Computed values

Experiment gives PbCu2O2 (C2/c) a = 8.223, b = 8.289, c = 6.015 Å (diffraction, on the paper's own axes). GGA-PBE gives PbCu2O2 (C2/c) an a-axis length of 8.253 angstrom, a b of 8.483 angstrom, a c of 6.093 angstrom and a β of 132.14 degrees.
When Sc5Si3 (P63/mcm) is measured, a = 7.861, c = 5.812 Å (Mn5Si3 type). HSE gives Sc5Si3 (P6_3/mcm) an a-axis length of 7.872 angstrom and a c of 5.826 angstrom.
Experiment gives Ba3InS4Cl (I4/mcm) a = 8.361, c = 14.381 Å (296 K, diffraction). r2SCAN+D3 predicts that Ba3InS4Cl (I4/mcm) has an a-axis length of 8.343 angstrom and a c of 14.433 angstrom.
Measurements on CeOs4P12 (Im-3) find a = 8.063 Å (X-ray diffraction). AM05 predicts that CeOs4P12 (Im-3) has an a-axis length of 8.026 angstrom.
HSEsol predicts that jamesonite Pb4FeSb6S14 has an a-axis length of 3.996 angstrom, a b of 19.027 angstrom, a c of 15.565 angstrom and a β of 91.77 degrees.
In experiments on FeBr2 (P-3m1), a = 3.74, c = 6.171 Å (hexagonal). OFR2 predicts that iron dibromide (P-3m1) has an a-axis length of 3.706 angstrom and a c of 6.297 angstrom.
HSE predicts that GaCl3 (C2/m) has an a-axis length of 12.970 angstrom, a b of 7.568 angstrom, a c of 7.601 angstrom and a β of 127.92 degrees.
In the lab, Lu5Ge3 (P63/mcm) shows a = 8.24, c = 6.17 Å (hexagonal). revPBE predicts that Lu5Ge3 (P6_3/mcm) has an a-axis length of 8.349 angstrom and a c of 6.273 angstrom.
Experiment gives Li2PbGeS4 (I-42m) a = 6.522, c = 7.76 Å. GGA-PBE gives Li2PbGeS4 (I-42m) an a-axis length of 6.541 angstrom and a c of 7.986 angstrom.
Measurements on CsTa3O6(SeO3)2 (P-3m1) find a = 5.515, c = 10.571 Å (293 K, diffraction). GGA-PBE gives CsTa3O6(SeO3)2 (P-3m1) an a-axis length of 5.595 angstrom and a c of 11.003 angstrom.
In the lab, Na2In2GeS6 (Cc) shows a = 12.165, b = 7.821, c = 12.236 Å (single crystal, 293 K, single-crystal X-ray diffraction, on the paper's own axes). r2SCAN0 gives Na2In2GeS6 (Cc) an a-axis length of 12.124 angstrom, a b of 7.906 angstrom, a c of 12.351 angstrom and a β of 108.62 degrees.
optB88-vdW predicts that Ba6SbB3S12 (P2_1/c) has an a-axis length of 12.929 angstrom, a b of 21.144 angstrom, a c of 8.408 angstrom and a β of 101.64 degrees.